First-principles data

According to rev-vdW-DF2, Rb2LiIrBr6 (P-3m1) (-1.2% biaxial strain in the (11-20) plane) has an energy relative to the unstrained structure of 0.999 meV/atom and a mean in-plane stress σ∥ (positive = tensile) of -0.414 GPa.

At the GGA-PBEsol level, MgTaIr2 (Pmmm) shows a lattice parameter along the a axis of 2.948 Å, a unit-cell edge length b of 3.468 Å, a length of lattice vector c of 5.996 Å, a crystallographic density Dx of 15.98 g/cm3 and a mean nearest-neighbour (NN) spacing of 2.721 Å.

According to rev-vdW-DF2, Tl2O2ClI (Pmm2) has a density of states within about 0.4 eV of the Fermi energy of 0.152 states/eV per atom.

At the MACE-MPA-0 (machine-learned potential) level, LaScCu2O2Te2 (P4mm) (on the lattice of YScCu2O2Te2) (remark: without LO-TO splitting) shows a maximum zone-center phonon frequency (no LO-TO splitting) of 461 cm⁻¹.

According to N12, LaPdIrGe2 (#119) has a ΔHf of -0.85 eV per atom.

According to HSE06 hybrid DFT, Pt2CoAl (#123) has a K0 of 201 GPa.

At the GGA-PBEsol level, Li4OBrI (#107) shows a static dielectric constant ε0 of 11.6.

At the DFT-LDA level, CaIn3 (#221) (remark: without LO-TO splitting) shows a maximum zone-center phonon frequency (no LO-TO splitting) of 191 cm⁻¹.

As measured, SrAl2O4 (P21) has a band gap of 6.5 eV. According to MS1, strontium monoaluminate (SrAl2O4) (#11) has a calculated energy band gap of 5.30 eV.

At the GGA-PBEsol level, Mg2BiN3 (#36) (remark: doubtful) shows a static dielectric constant ε0 of 12.5.

At the v2-sregTM level, Hf2Mo (Cmcm) shows a density of states within about 0.2 eV of the Fermi energy of 1.102 states/eV per atom.

At the BEEF-vdW level, PdNiIn2 (#225) shows a cell volume per atom of 17.3 Å³ per atom.

At the HISS level, TiMnRhGe (#216) (under biaxial strain of +0.8% in the (001) plane) shows a calculated energy band gap of 1.17 eV.

According to PET-OMAD-S (machine-learned potential), Ta3VNb2Ru2 (#69) has a cell volume per atom of 15.9 Å³ per atom.

At the MEAM (force field) level, Pt7Ni (#225) (under biaxial strain of -1% in the (001) plane) shows a cell volume per atom of 14.5 Å³ per atom.

According to GGA-PBEsol, KTlO2 (P-3m1) has a directional harmonic mean hole mass ⟨1/mh*⟩⁻¹ of 1.110 m_0, a Hill-averaged shear modulus GH of 29.39 GPa, an E_VRH of 78.30 GPa, a C11 of 143.1 GPa and a C12 of 65.11 GPa.

At the GGA-PBEsol level, Cu2HgGeS2Te2 (#42) shows a density of states within about 0.2 eV of the Fermi energy of 0.117 states/eV per atom.

According to r2SCAN meta-GGA, Cs2LiTlCl6 (#225) (under biaxial strain of +1.5% in the (001) plane) has a static dielectric constant ε0 of 26.1.

According to GGA-PBEsol, Al4Se3S3 (P1) has a me* of 0.24 m_0.

According to GGA-PBEsol, Ti4C3 (#160) has a ΔHf of -0.82 eV per atom.

According to r2SCAN meta-GGA, Mg2TiRh4In (#123) has a calculated energy band gap of 0.00 eV.

At the r2SCAN meta-GGA level, B5P3AsSb (#160) shows a crystallographic density Dx of 4.286 g/cm3, a mean nearest-neighbour (NN) spacing of 1.998 Å, a lattice parameter along the a axis of 3.349 Å, a length of lattice vector c of 41.12 Å and an average distance from the B site to its 4 nearest neighbors of 2.054 Å.

At the r2SCAN meta-GGA level, FeNi2S4 (#12) (with the lattice vectors of FeNi2Se4) shows a density of states within about 0.2 eV of the Fermi energy of 0.526 states/eV per atom, a near-EF spin polarization of 66.30 % and a highest spin moment of any atom of 3.349 μ_B.

According to GGA-PBEsol, CuNb2S5O (#1) has a lowest Γ-point phonon frequency excluding acoustic modes (imaginary reported as negative) of 79.50 cm⁻¹.

According to vdW-DF2, BaV2PdO8 (P-3) (+1% biaxial strain in the (11-20) plane) has a calculated direct band gap of 1.617 eV.

At the GGA-PBEsol level, BeZn2CdSe4 (#111) shows a cell volume per atom of 22.2 Å³ per atom.

At the HSE06 hybrid DFT level, NaLiCdSnTe4 (#82) shows a cell volume per atom of 35.8 Å³ per atom.

According to GGA-PBEsol, SnGeSi (P3m1) (+1% biaxial strain in the (0001) plane) has a density of states within about 0.2 eV of the Fermi energy of 0.047 states/eV per atom, an energy relative to the unstrained structure of 2.195 meV/atom and a mean in-plane stress σ∥ (positive = tensile) of 1.359 GPa.

At the HSE06 hybrid DFT level, Zr2Zn2Sn (#65) shows a cell volume per atom of 18.9 Å³ per atom.

According to TM, GaPS2Se2 (C2) has a calculated direct band gap of 2.062 eV.

According to GGA-PBEsol, Cu2CdHfSe2Te2 (#42) (under biaxial strain of +0.5% in the (001) plane) (remark: doubtful) has a static dielectric constant ε0 of 13.7.

When NbN (Fm-3m) is measured, the plasma energy is 10.6 eV (film, ellipsometry) and the plasma energy is 7.17 eV (film, 295 K, Drude-Lorentz fit to published optical spectra). According to GGA-PBEsol, delta′-niobium(III) nitride (#194) ([0001] axis strained uniaxially by -1.6%) has a density of states within about 0.2 eV of the Fermi energy of 0.212 states/eV per atom, a ⟨vF⟩ of 5.013 10⁵ m/s, an intraband plasma frequency ωp (isotropic average) of 3.742 eV, an in-plane Drude plasma frequency of 3.473 eV, a c-axis Drude plasma frequency of 4.229 eV and a ⟨ρλ⟩ (orientational average) of 18.80 10⁻¹⁶ Ω m².